Simulation summary

According to MS2, CsCl-type MnRh (remark: not the ground state; doubtful: the cell's symmetry or starting geometry may have kept it from a lower structure) has an atomic volume of 13.6 A^3/atom. When MnRh (Pm-3m) is measured, the volume is 14.10 Å³/atom (diffraction).
At the MS-PBEl level, Mn3As (Pm-3n) shows a mean density of states in a window of roughly ±0.2 eV centred on EF of 0.383 states/eV per atom, a DOS spin polarization near EF of -2.19 % and a largest atomic spin magnetic moment of 1.969 Bohr magnetons.
At the vdW-DF-C09 level, ordered In0.8Ga0.2P (I-4) shows a CBM effective mass of 0.05 m₀.
At the DFT (PBEsol) level, Sn2Tl4FeSc2 (I4/mmm) (on the lattice of Sc2FeAl4Sn2) shows a mean density of states in a window of roughly ±0.2 eV centred on EF of 0.400 states/eV per atom, an elastic stiffness coefficient c11 of 245.1 GPa, an elastic stiffness coefficient c12 of 116.9 GPa, an elastic stiffness coefficient c13 of 147.4 GPa, an elastic stiffness coefficient c33 of 305.4 GPa and an elastic stiffness coefficient c44 of -103.9 GPa.
According to r2SCAN meta-GGA, NiPd3Fe3Mn (Pmm2) has a net spin moment of 1.83 μB per atom.
According to r2SCAN meta-GGA, RuIr6Ni (P4/mmm) has an elastic stiffness coefficient c33 of 570.5 GPa, an elastic stiffness coefficient c44 of 239.4 GPa, a Poisson's ratio from the Hill-averaged bulk and shear moduli of 0.249, a polycrystalline longitudinal sound velocity of 5.650 km s⁻¹, an isotropic aggregate VS of 3.268 km s⁻¹ and a θD from the mean sound velocity of 451.0 K.
At the HSE06 hybrid DFT level, MnPtRu2 (Pmmm) shows a mean density of states in a window of roughly ±0.4 eV centred on EF of 0.502 states/eV per atom and a largest atomic spin magnetic moment of 3.838 Bohr magnetons.
According to PBEsol+D3(BJ), ZnGaF5 (Immm) (+3% uniaxial strain along [100]) (remark: doubtful) has a direction-averaged hole mass mh (harmonic mean) of 3.073 m₀.
According to HSE06 hybrid DFT, GaAlIn3PAs4 (C2) (-4.5% biaxial strain in the (100) plane) (remark: doubtful: the result may have an error that comes from the set-up or the analysis) has a mean biaxial stress (tension positive) of -4.896 GPa.
At the HSE06 hybrid DFT level, SnC9Si2 (P-4m2) (+3.6% uniaxial strain along [110], other dimensions held) shows a calculated bandgap energy of 0.63 eV.
At the DFT (PBEsol) level, PbGe14Si (P3m1) shows a formation energy of 0.07 eV atom⁻¹.
According to evGW0@r2SCAN, Zn4Te2SSe (Cm) has a calculated minimum direct band gap of 2.199 eV.
According to DFT-LDA, GaEr3O (Pm-3m) has a mean density of states in a window of roughly ±0.2 eV centred on EF of 7.575 states/eV per atom, a DOS spin polarization near EF of -97.52 % and a largest atomic spin magnetic moment of 2.382 Bohr magnetons.
According to PET-OMat-S+D3(BJ) (machine-learned potential), Zn2HgMg2Se5 (I-4m2) has a Voigt–Reuss–Hill shear modulus of 18.20 GPa, an aggregate Young's modulus Y (VRH) of 49.08 GPa, an elastic stiffness coefficient c11 of 84.52 GPa, an elastic stiffness coefficient c12 of 30.23 GPa, an elastic stiffness coefficient c13 of 46.96 GPa and an elastic stiffness coefficient c33 of 69.46 GPa.
At the rVV10 level, C2H6N4Se2 (P21/c) shows a direction-averaged hole mass mh (harmonic mean) of 1.284 m₀.
According to r2SCAN meta-GGA, H4SnNBr3 (R3) has a CBM effective mass of 0.54 m₀.
According to vdW-DF2, Nb3Te2 (I4/mmm) has a calculated bandgap energy of 0.00 eV.
According to r2SCAN+D4, C6H18AlCl3N2 (Pnma) has an atomic volume of 10.0 A^3/atom. Experimentally, it has a volume of 10.38 Å³/atom (203 K, diffraction).
At the AM05 level, Ti5TaC4 (P3m1) shows a mean density of states in a window of roughly ±0.2 eV centred on EF of 0.552 states/eV per atom, a DOS spin polarization near EF of 8.99 % and a largest atomic spin magnetic moment of 0.134 Bohr magnetons.
According to r2SCAN meta-GGA, MgCsP (P4/nmm) has an elastic stiffness coefficient c33 of 21.58 GPa, an elastic stiffness coefficient c44 of 14.96 GPa, a Poisson's ratio from the Hill-averaged bulk and shear moduli of 0.177, a polycrystalline longitudinal sound velocity of 3.628 km s⁻¹, an isotropic aggregate VS of 2.272 km s⁻¹ and a θD from the mean sound velocity of 241.7 K.
At the vdW-DF3-opt1 level, Nb2SSeTe2 (P3m1) (P3m1 order with 31% unlike pairs) shows a calculated bandgap energy of 0.00 eV.
At the DFT (PBEsol) level, V2MgS4 (Pnnm) (remark: doubtful) shows a CBM effective mass of 0.86 m₀.
According to PET-OMat-S (machine-learned potential), Sn5Si4C3 (Pm) has a bulk modulus of 69 GPa.
At the SevenNet-0 (machine-learned potential) level, Al5As3Se3 (Pmm2) shows an atomic volume of 24.6 A^3/atom.